1. 6R-TaSe2 (space group R3m), Pb substituting for Ta (site 2 of 2), 1 in 8: LDA (remark: doubtful: it includes the strain energy of another functional's geometry) substitution energy E_sub 4.00 eV
2. orthorhombic Zr2Ni2In (space group Cmmm), (100) surface plane, film thickness 7.8 Å: HSE E_vac − EF 3.87 eV
3. grossite CA2: r²SCAN lattice constant a 12.86 angstrom, cell length b 8.876 angstrom, c-axis length 5.449 angstrom; vs lab value: a = 12.894, b = 8.89, c = 5.449 Å (powder, X-ray diffraction, on the paper's own axes)
4. triclinic Tl3Cu3Ta2S8 (space group P1), Se atom occupying a S lattice site (SeS) (site 1 of 4), site fraction 1/16: HSEsol theoretical largest energy gap near the Fermi level 2.781 eV, theoretical energy separation between the highest filled and lowest empty states 2.781 eV
5. monoclinic Ag3Ni3TeO8 (space group C2/m), neutral Ag vacancy (VAg) (site 2 of 2), periodic cell with 30 atoms: r²SCAN (remark: doubtful: the average over energy may be far from the value at the Fermi level itself, and can even change the other way) near-EF spin polarization 88.70 %
6. triclinic CaNbO4 (space group P-1), (110) surface plane, film thickness 7.5 Å: TASK ionisation energy 5.93 eV
7. monoclinic CdBiS2Cl (space group C2/m), (100) surface plane, film thickness 12.7 Å: HSE theoretical direct band gap 1.627 eV
8. double perovskite Ba2YOsO6, Zr atom occupying an Y lattice site (ZrY), site fraction 1/4: r²SCAN (remark: not the ground state) lattice constant a 8.334 angstrom, average distance from the dopant site to its 6 nearest neighbors 2.127 angstrom, ΔV_atom/V_atom -1.508 %
9. cotunnite PbCl2 (space group Pnma), (001) surface, 14.9 Å film: GGA-PBEsol electron affinity χ 4.29 eV
10. hexagonal Al3PAs2 (space group P63mc), Ge atom occupying an As lattice site (GeAs) (site 1 of 2), site fraction 1/16: r²SCAN (remark: doubtful: the moment doesn't fit the electron count, so bands are partly filled on this k-mesh) net magnetic moment of the simulation cell (spin only) 0.556 μB, maximum local spin moment 0.127 μB
11. hexagonal K4MgCdSn2 (space group P-6m2): HSE12s theoretical bandgap 0.00 eV
12. monoclinic Ti4Nb2CN5 (space group C2/m), O atom occupying a N lattice site (ON) (site 3 of 3), site fraction 1/15: vdW-DF-C09 (remark: doubtful: it includes the strain energy of another functional's geometry) substitution energy E_sub -1.32 eV
13. monoclinic Li2MgRuO4 (space group P2/m), neutral Ru vacancy (VRu), 32-atom supercell, referenced to the pure elements: HSE (remark: doubtful: it includes the strain energy of another functional's geometry) formation enthalpy 5.32 eV
14. rhombohedral In6AlP5Sb2 (space group R3m), S atom occupying a P lattice site (SP) (site 2 of 5), 5% S doping: r2SCAN+rVV10 (remark: doubtful) net magnetic moment of the simulation cell (spin only) 0.185 μB, maximum local spin moment 0.019 μB
15. monoclinic Zr2Ti3Ge4 (space group P21/c): SevenNet-0 (machine-learned potential) (remark: without LO-TO splitting) ω_max(Γ) 244 1/cm
16. HHgOF (space group P212121), Sb substituting for Hg, 1 in 8: rVV10 theoretical largest energy gap near the Fermi level 1.264 eV, theoretical energy separation between the highest filled and lowest empty states 0.000 eV